Calculations on Hf2SrBaO6 (space group P4/mmm) with HSE06@PBE yield a computed band gap Eg of 5.5 eV. With GW (G0W0 from PBE), we obtain for Al2ScLaO6 (space group R32) a computed band gap Eg of 6.1 eV. Calculations on GeSb2Te4 (space group I-4m2) with TPSS yield a computed band gap Eg of 0.0 eV. With MS2, we obtain for GaIn3As4 (space group P-43m) a computed band gap Eg of 0.0 eV. In the lab, In0.75Ga0.25As (alloy, F-43m) shows a band gap of 0.57 eV (12 K, band-to-band photoluminescence peak).